First-principles data

PBE0 predicts that Ba₁₅MnO₄F₂₄ [Cm, no. 8] (remark: the magnetic order is undecided) has a largest site-resolved magnetic moment of 4.07 Bohr magnetons and a saturation magnetic polarisation Js of 0.06 T.
r²SCAN predicts that Ca₅Zn₃ [I4/mcm, no. 140] has a largest site-resolved magnetic moment of 0.19 Bohr magnetons, a saturation magnetic polarisation Js of 0.02 T, an unsigned degree of spin polarisation at EF of 5 % and an energy of the lowest non-ferromagnetic order relative to the ferromagnetic state of 10 meV per magnetic atom.
r²SCAN gives MnGa₂ [P4/mmm, no. 123] a largest site-resolved magnetic moment of 2.54 Bohr magnetons, a saturation magnetic polarisation Js of 0.00 T, an unsigned degree of spin polarisation at EF of 0.00 % and an energy of the lowest non-ferromagnetic order relative to the ferromagnetic state of -30 meV per magnetic atom.
r²SCAN gives CeGeSi [I41md] (remark: the magnetic order is undecided) a largest site-resolved magnetic moment of 0.92 Bohr magnetons, a saturation magnetic polarisation Js of 0.00 T and an unsigned degree of spin polarisation at EF of 0.00 %.
r²SCAN gives Mg₈Hg₃OsS₁₂ [P1, no. 1] (remark: the magnetic order is undecided) a largest site-resolved magnetic moment of 0.98 Bohr magnetons, a saturation magnetic polarisation Js of 0.04 T and an energy of the lowest non-ferromagnetic order relative to the ferromagnetic state of 0.0 meV per magnetic atom.
r2SCAN+rVV10 predicts that GdIrIn [P-62m, no. 189] has a largest site-resolved magnetic moment of 7.08 Bohr magnetons, a saturation magnetic polarisation Js of 0.00 T, an unsigned degree of spin polarisation at EF of 0.00 % and an energy of the lowest non-ferromagnetic order relative to the ferromagnetic state of -5 meV per magnetic atom.
r²SCAN predicts that CoNb₃S₆ [P6₃22, no. 182] has a largest site-resolved magnetic moment of 2.09 Bohr magnetons, a saturation magnetic polarisation Js of 0.00 T, an unsigned degree of spin polarisation at EF of 0.00 % and an energy of the lowest non-ferromagnetic order relative to the ferromagnetic state of -10 meV per magnetic atom. Experiment gives it an ordered moment of 1.64 μB (for Co, 10 K, powder neutron diffraction).
r²SCAN gives Fe3Pd13 [P4/mmm] a largest site-resolved magnetic moment of 3.57 Bohr magnetons, a saturation magnetic polarisation Js of 0.73 T, an unsigned degree of spin polarisation at EF of 52 % and an energy of the lowest non-ferromagnetic order relative to the ferromagnetic state of 9 meV per magnetic atom.